Simulation summary

| Formula | Symmetry | System | Theory | Remark | Result | experiment |
|---|---|---|---|---|---|---|
| trigonal Ge<sub>2</sub>SbGaTe<sub>5</sub> | P3m1 | -1.5% equibiaxial strain in (0001) | DFT (LDA) | - | density of states within about 0.2 eV of the Fermi level 0.333 states/eV per atom | - |
| cubic SrTiO3 | Pm-3m | -1.5% uniaxial strain along [111] | DFT (LDA) | - | energy relative to the unstrained cell 2.589 meV/atom; uniaxial stress, positive in tension -4.565 GPa | - |
| hexagonal HfTaN<sub>2</sub> | P-6m2 | - | LAK | - | volume 11.5 Å³ per atom | - |
| TiWN | P3m1 | - | PET-OMat-S (machine-learned potential) | - | formation energy -0.81 eV per atom | - |
| Hf2TiMoN4 | P4mm | at 3 GPa | DFT-PBE | - | density of states within about 0.2 eV of the Fermi level 0.485 states/eV per atom | - |
| rhombohedral LiAgSnNi<sub>3</sub>O<sub>8</sub> | R3m | - | DFT-PBEsol | - | largest spin moment on one atom 0.449 μB | - |
| hexagonal PtS<sub>2</sub> | P6<sub>3</sub>mc | - | GW (G₀W₀@PBE) | - | calculated band gap 1.36 eV | PtS2 (P-3m1): band gap 0.95 eV |
| trigonal SiC | P3m1 | - | RPBE | - | volume 10.7 Å³ per atom | SiC (51-layer polytype, R3m): volume 10.34 Å³/atom (diffraction) |
| Nb2Zr2N3 | I4/mmm | +3.6% uniaxial strain along [110] | DFT-r2SCAN | - | density of states within about 0.2 eV of the Fermi level 0.442 states/eV per atom | - |
| TlNiVO4 | Pnma | - | PBE+U | - | formation energy -1.55 eV per atom | - |
| rhombohedral ZnCl<sub>2</sub> | R-3m | - | vdW-DF-C09 | - | shear modulus (Hill average) 18.59 GPa; Young's modulus (Hill average) 47.12 GPa; elastic constant C11 88.12 GPa; elastic constant C12 28.32 GPa; elastic constant C13 15.11 GPa | - |
| trigonal ordered Sn<sub>0.375</sub>Ge<sub>0.625</sub> | P3m1 | - | GFN1-xTB (tight binding) | - | lowest optical phonon at the zone centre (negative if imaginary) 20.21 cm⁻¹ | - |
| SnSi2 | Imm2 | +1.12% shear strain between [010] and [001] | PBE0@PBE | - | calculated band gap 1.41 eV | - |
| cubic PtTi<sub>2</sub> | Fm-3m | - | SCAN | - | volume 18.6 Å³ per atom | - |
| HfTiV2O8 | Cm | +2.4% biaxial strain in the (010) plane, other dimensions held | DFT-PBEsol | - | largest spin moment on one atom 0.804 μB; energy relative to the unstrained cell 14.14 meV/atom; mean in-plane stress, positive in tension 7.641 GPa | - |
| orthorhombic BaCaTi<sub>2</sub>O<sub>6</sub> | Amm2 | -1.5% equibiaxial strain in (001) | rSCAN | - | hole mass (harmonic mean over directions) 1.290 m_e | - |
| tetragonal Ca<sub>2</sub>CrO<sub>4</sub> | I4/mmm | -1.5% equibiaxial strain in (001) | DFT-PBE | - | lattice constant a 3.659 Å; lattice constant c 12.20 Å; density 3.987 g/cm³; mean distance to the nearest neighbour 2.009 Å; shortest distance from Ca to its first shell of neighbours 2.288 Å; longest distance from Ca to its first shell of neighbours 2.288 Å | - |
| rhombohedral ordered InP<sub>0.5</sub>As<sub>0.5</sub> | R3m | - | DFT-PBEsol | - | lattice constant a 4.230 Å; lattice constant c 41.45 Å; density 5.205 g/cm³; mean distance to the nearest neighbour 2.575 Å | - |
| tetragonal BaFCl | P4/nmm | - | DFT (LDA) | - | calculated smallest direct gap 5.098 eV | - |
| monoclinic HfSiP<sub>2</sub>I<sub>2</sub> | Pm | P = 0.5 GPa | r2SCAN+D3(BJ) | doubtful: the gap is so narrow that the bands may be crossed or inverted | calculated smallest direct gap 0.988 eV | - |
| CoNi4Si10 | Immm | - | DFT-PBE | - | density of states within about 0.4 eV of the Fermi level 0.234 states/eV per atom | - |
| monoclinic HfZrTi<sub>2</sub>O<sub>8</sub> | P2 | - | DFT (LDA) | doubtful: it includes the strain energy of another functional's geometry | formation energy -3.71 eV per atom | - |
| orthorhombic CuInAsCl | I2<sub>1</sub>2<sub>1</sub>2<sub>1</sub> | +2% biaxial strain in (100), no Poisson relaxation | DFT-PBEsol | - | energy relative to the unstrained cell 4.397 meV/atom; mean in-plane stress, positive in tension 1.675 GPa | - |
| L10 NiFe | P4/mmm | +1% biaxial strain in the (001) plane | DFT-PBEsol | - | density of states within about 0.2 eV of the Fermi level 0.636 states/eV per atom; mean Fermi velocity 4.563 10⁵ m/s; spin polarisation near the Fermi level -39.11 %; largest spin moment on one atom 2.564 μB; energy relative to the unstrained cell 1.893 meV/atom; mean in-plane stress, positive in tension 2.835 GPa | unstrained Fe0.5Ni0.5 (alloy, Fm-3m): ordered moment 2.54 μB (single crystal, for Fe, 300 K, disordered, neutron scattering) |
| orthorhombic GaAlB<sub>2</sub>P<sub>4</sub> | Pmm2 | - | rev-vdW-DF2 | - | calculated band gap 0.00 eV | - |
| monoclinic CuSbSe<sub>2</sub> | P2<sub>1</sub>/m | - | DFT (LDA) | doubtful: it includes the strain energy of another functional's geometry | energy relative to the P4mm structure -129.3 meV/atom | - |
| tetragonal ZrCuPb<sub>2</sub> | P4/nmm | - | DFT-PBE | - | lowest optical phonon at the zone centre (negative if imaginary) 27.67 cm⁻¹ | - |
| orthorhombic InGa<sub>3</sub>AlP<sub>5</sub> | Imm2 | - | r2SCAN+D3(BJ) | - | calculated band gap 1.82 eV | - |
| hexagonal V<sub>2</sub>InC | P6<sub>3</sub>/mmc | -1.5% equibiaxial strain in (0001) | DFT-r2SCAN | - | calculated band gap 0.00 eV | - |
| tetragonal cobalt nickel carbide (CoNiC2) | P4/mmm, #123 | - | AM05 | - | density of states within about 0.2 eV of the Fermi level 0.734 states/eV per atom; mean Fermi velocity 3.877 10⁵ m/s; spin polarisation near the Fermi level -25.76 %; largest spin moment on one atom 0.727 μB | - |
| cubic Al<sub>4</sub>N<sub>3</sub>P | P-43m | - | DFT-r2SCAN | - | volume 12.6 Å³ per atom | - |
| 2H-GaAs | - | - | DFT-PBEsol | - | bulk modulus 69 GPa | GaAs (zincblende, F-43m): bulk modulus 77 GPa |